Simulation summary

orthorhombic B3NP2 (space group Imm2)
functional: v2-sregTM
hole mass (harmonic mean over directions): 0.289 m_e

tetragonal CsRbLi2S2 (space group P4mm)
functional: r2SCAN+D3(BJ)
hole mass (harmonic mean over directions): 1.160 m_e

rhombohedral Cs2TeN2 (space group R-3m)
functional: SCAN
hole mass (harmonic mean over directions): 1.615 m_e

rhombohedral Sr2BiI (space group R-3m)
functional: GGA-PBEsol
hole mass (harmonic mean over directions): 0.330 m_e
shear modulus (Hill average): 13.42 GPa
Young's modulus (Hill average): 33.67 GPa
elastic constant C11: 44.91 GPa
elastic constant C12: 14.98 GPa

CaBiSbTiO6 (space group R3)
functional: rev-vdW-DF2+U
hole mass (harmonic mean over directions): 3.499 m_e

monoclinic Ag3Tl2BiO6 (space group C2/m)
functional: mBEEF
hole mass (harmonic mean over directions): 2.244 m_e

tetragonal CdTl2Cl2 (space group I4/mmm)
functional: GGA-PBEsol
hole mass (harmonic mean over directions): 0.516 m_e

MgHg4S5 (space group R3m)
functional: r2SCAN meta-GGA
remark: doubtful: the gap is so narrow that the bands may be inverted
hole mass (harmonic mean over directions): 0.109 m_e

triclinic Hg2SiSeS3 (space group P1)
functional: PBEsol+D3(BJ)
hole mass (harmonic mean over directions): 0.740 m_e

tetragonal Ag2SeI4 (space group I4/m)
functional: optB88-vdW
hole mass (harmonic mean over directions): 1.291 m_e
shear modulus (Hill average): 7.63 GPa
Young's modulus (Hill average): 19.78 GPa
elastic constant C11: 30.75 GPa
elastic constant C12: 7.38 GPa

rhombohedral CuGaS2 (space group R-3m)
functional: r2SCAN meta-GGA
hole mass (harmonic mean over directions): 0.635 m_e
expt.: CuGaS2 (I-42d): hole mass 0.69 m_e (single crystal, Hall-effect analysis)

tetragonal HfTiN2O (space group I4mm)
functional: SCAN+rVV10
remark: doubtful
hole mass (harmonic mean over directions): 0.541 m_e